At the PET-OMat-S (machine-learned potential) level, AlGa2N4Y (P-42m, tetragonal) shows an isotropic shear modulus μ (Hill approximation) of 58.86 GPa, a VRH Young's modulus of 155.7 GPa, a single-crystal elastic constant C11 of 207.4 GPa, a single-crystal elastic constant C12 of 119.8 GPa, a single-crystal elastic constant C13 of 115.9 GPa and a single-crystal elastic constant C33 of 202.8 GPa.
At the GFN1-xTB (tight binding) level, CuAu-ordered In0.5Ga0.5P (P-4m2, tetragonal) shows an isotropic shear modulus μ (Hill approximation) of 32.27 GPa, a VRH Young's modulus of 84.27 GPa, a single-crystal elastic constant C11 of 120.8 GPa, a single-crystal elastic constant C12 of 38.39 GPa, a single-crystal elastic constant C13 of 57.20 GPa and a single-crystal elastic constant C33 of 102.8 GPa.
At the PET-OMat-S (machine-learned potential) level, Hf (Fm-3m, cubic) shows an isotropic shear modulus μ (Hill approximation) of 39.27 GPa, a VRH Young's modulus of 102.7 GPa, a single-crystal elastic constant C11 of 115.9 GPa, a single-crystal elastic constant C12 of 75.04 GPa, a single-crystal elastic constant C44 of 60.73 GPa and a ν_VRH of 0.307. In experiments on Hf (P63/mmc), the shear modulus is 55.8 GPa (polycrystal average from elastic constants). In experiments on Hf (hcp, P63/mmc), the Young's modulus is 138 GPa (294 K) and the Poisson's ratio is 0.26.
According to MACE-MPA-0 (machine-learned potential), GeSi11 (Pmm2, orthorhombic) has an isotropic shear modulus μ (Hill approximation) of 48.17 GPa, a VRH Young's modulus of 121.5 GPa, a ν_VRH of 0.261, a Vickers hardness (empirical model) of 7.274 GPa, a v_L (polycrystal) of 7.632 km s⁻¹ and a polycrystalline shear wave velocity of 4.341 km s⁻¹.
According to MACE-MPA-0 (machine-learned potential), LiLaIn6 (P4/mmm) has an isotropic shear modulus μ (Hill approximation) of 18.07 GPa, a VRH Young's modulus of 46.62 GPa, a single-crystal elastic constant C11 of 56.71 GPa, a single-crystal elastic constant C12 of 26.87 GPa, a single-crystal elastic constant C13 of 27.36 GPa and a single-crystal elastic constant C33 of 56.48 GPa.
According to GGA-PBEsol, AlCuO6Ti2 (R3, rhombohedral) has an isotropic shear modulus μ (Hill approximation) of 81.18 GPa, a VRH Young's modulus of 215.6 GPa, a single-crystal elastic constant C11 of 353.1 GPa, a single-crystal elastic constant C12 of 189.6 GPa and a single-crystal elastic constant C13 of 126.8 GPa.
According to PET-MAD-S 1.6+D3(BJ) (machine-learned potential), ZrO2 (P42/nmc) has an isotropic shear modulus μ (Hill approximation) of 77.45 GPa, a VRH Young's modulus of 203.5 GPa, a single-crystal elastic constant C11 of 377.3 GPa, a single-crystal elastic constant C12 of 207.9 GPa, a single-crystal elastic constant C13 of 55.52 GPa and a single-crystal elastic constant C33 of 302.0 GPa. Measurements on ZrO2 (P42/nmc) find a Young's modulus of 205 GPa (298 K, partially stabilised with 3 mol% Y2O3). Measurements on ZrO2 (monoclinic, P21/c) find a shear modulus of 96.5 GPa.
According to Stillinger-Weber (force field), Hg6S5Se (P3m1, trigonal) has an isotropic shear modulus μ (Hill approximation) of 23.18 GPa, a VRH Young's modulus of 62.20 GPa, a single-crystal elastic constant C11 of 98.23 GPa, a single-crystal elastic constant C12 of 51.55 GPa, a single-crystal elastic constant C13 of 46.58 GPa and a single-crystal elastic constant C33 of 102.7 GPa.
At the PET-OMat-S (machine-learned potential) level, Nb2O8RuW (Cmm2, orthorhombic) shows an isotropic shear modulus μ (Hill approximation) of 87.53 GPa and a VRH Young's modulus of 230.6 GPa.
At the MACE-MPA-0 (machine-learned potential) level, CaTaB4C4 (P4/m) shows an isotropic shear modulus μ (Hill approximation) of 72.20 GPa, a VRH Young's modulus of 194.0 GPa, a single-crystal elastic constant C11 of 585.0 GPa, a single-crystal elastic constant C12 of 312.9 GPa, a single-crystal elastic constant C13 of 50.86 GPa and a single-crystal elastic constant C33 of 214.0 GPa.
According to PBE+D3(BJ), S4SnZr (P-3m1, trigonal) (on the lattice of ZrSnSe4) has an isotropic shear modulus μ (Hill approximation) of 15.94 GPa, a VRH Young's modulus of 36.17 GPa, a single-crystal elastic constant C11 of 96.35 GPa, a single-crystal elastic constant C12 of 15.96 GPa and a single-crystal elastic constant C13 of -0.59 GPa.
At the PET-OMat-S (machine-learned potential) level, BiCd3P (Cmme, orthorhombic) shows an isotropic shear modulus μ (Hill approximation) of 10.76 GPa and a VRH Young's modulus of 29.48 GPa.
At the MACE-MPA-0 (machine-learned potential) level, AlGe2Sn (Pmm2, orthorhombic) shows an isotropic shear modulus μ (Hill approximation) of 20.10 GPa, a VRH Young's modulus of 54.58 GPa, a ν_VRH of 0.358, a v_L (polycrystal) of 4.000 km s⁻¹, a polycrystalline shear wave velocity of 1.882 km s⁻¹ and a Debye temperature from elastic wave velocities of 227.6 K.
According to SevenNet-l3i5 (machine-learned potential), W2GeSiO8 (Cmm2) has an isotropic shear modulus μ (Hill approximation) of 101.2 GPa, a VRH Young's modulus of 264.4 GPa, a ν_VRH of 0.306, a v_L (polycrystal) of 6.807 km s⁻¹, a polycrystalline shear wave velocity of 3.601 km s⁻¹ and a Debye temperature from elastic wave velocities of 546.1 K.
At the GGA-PBE level, rock-salt RbCl (Fm-3m) shows an isotropic shear modulus μ (Hill approximation) of 7.66 GPa, a VRH Young's modulus of 19.49 GPa, a single-crystal elastic constant C11 of 31.74 GPa, a single-crystal elastic constant C12 of 5.44 GPa and a single-crystal elastic constant C44 of 5.25 GPa. In experiments on it, the shear modulus is 7.69 GPa (rock salt, 300 K, Hill average of single-crystal elastic constants, resonance), the Young's modulus is 21 GPa (cubic, polycrystal, 293 K), the C11 is 36.46 GPa, the C12 is 6.153 GPa (NaCl type, single crystal, 298 K, adiabatic) and the C44 is 4.78 GPa (300 K).
According to PET-OMat-S (machine-learned potential), CuTa3 (Pm-3m, cubic) has an isotropic shear modulus μ (Hill approximation) of 26.33 GPa, a VRH Young's modulus of 75.28 GPa, a single-crystal elastic constant C11 of 179.1 GPa, a single-crystal elastic constant C12 of 178.5 GPa, a single-crystal elastic constant C44 of 86.31 GPa and a ν_VRH of 0.430.
At the MACE-MPA-0 (machine-learned potential) level, FeNi3Pt3Ti (P-4m2, tetragonal) shows an isotropic shear modulus μ (Hill approximation) of 98.02 GPa, a VRH Young's modulus of 256.3 GPa, a single-crystal elastic constant C11 of 314.3 GPa, a single-crystal elastic constant C12 of 175.0 GPa, a single-crystal elastic constant C13 of 173.2 GPa and a single-crystal elastic constant C33 of 323.8 GPa.
At the GFN1-xTB (tight binding) level, Rh shows an isotropic shear modulus μ (Hill approximation) of 86.39 GPa, a VRH Young's modulus of 225.5 GPa, a single-crystal elastic constant C11 of 299.4 GPa, a single-crystal elastic constant C12 of 140.0 GPa and a single-crystal elastic constant C44 of 91.14 GPa. In experiments on it, the shear modulus is 153 GPa, the Young's modulus is 379 GPa (293 K, low reliability), the C11 is 413 GPa (single crystal), the C12 is 194 GPa (fcc, 300 K) and the C44 is 184 GPa (single crystal).
At the GFN1-xTB (tight binding) level, ordered In0.25Ga0.75As (P-4m2, tetragonal) shows an isotropic shear modulus μ (Hill approximation) of 23.43 GPa, a VRH Young's modulus of 62.23 GPa, a single-crystal elastic constant C11 of 97.59 GPa, a single-crystal elastic constant C12 of 34.91 GPa, a single-crystal elastic constant C13 of 48.69 GPa and a single-crystal elastic constant C33 of 83.74 GPa.
According to PET-MAD-S 1.6 (machine-learned potential), ordered AlP0.75As0.25 (R3m, rhombohedral) has an isotropic shear modulus μ (Hill approximation) of 45.28 GPa, a VRH Young's modulus of 113.4 GPa, a single-crystal elastic constant C11 of 145.4 GPa, a single-crystal elastic constant C12 of 46.28 GPa, a single-crystal elastic constant C13 of 36.96 GPa and a single-crystal elastic constant C33 of 155.8 GPa.
According to SevenNet-0+D3(BJ) (machine-learned potential), MgO6Sn2Zn (R3, rhombohedral) has an isotropic shear modulus μ (Hill approximation) of 55.54 GPa, a VRH Young's modulus of 148.5 GPa, a single-crystal elastic constant C11 of 267.5 GPa, a single-crystal elastic constant C12 of 133.1 GPa, a single-crystal elastic constant C13 of 97.36 GPa and a single-crystal elastic constant C33 of 199.3 GPa.
According to SevenNet-l3i5 (machine-learned potential), HfO6Pb2Ti (Fm-3m, cubic) has an isotropic shear modulus μ (Hill approximation) of 58.46 GPa, a VRH Young's modulus of 157.1 GPa, a single-crystal elastic constant C11 of 291.6 GPa, a single-crystal elastic constant C12 of 105.9 GPa and a single-crystal elastic constant C44 of 42.51 GPa.
At the PET-OMAD-S (machine-learned potential) level, As2I2NbSb (Imm2, orthorhombic) shows an isotropic shear modulus μ (Hill approximation) of 11.83 GPa and a VRH Young's modulus of 28.40 GPa.
According to MACE-MPA-0 (machine-learned potential), Ag2NbO6Ta (R3, rhombohedral) has an isotropic shear modulus μ (Hill approximation) of 39.05 GPa, a VRH Young's modulus of 106.0 GPa, a single-crystal elastic constant C11 of 201.8 GPa, a single-crystal elastic constant C12 of 103.1 GPa, a single-crystal elastic constant C13 of 82.58 GPa and a single-crystal elastic constant C33 of 176.9 GPa.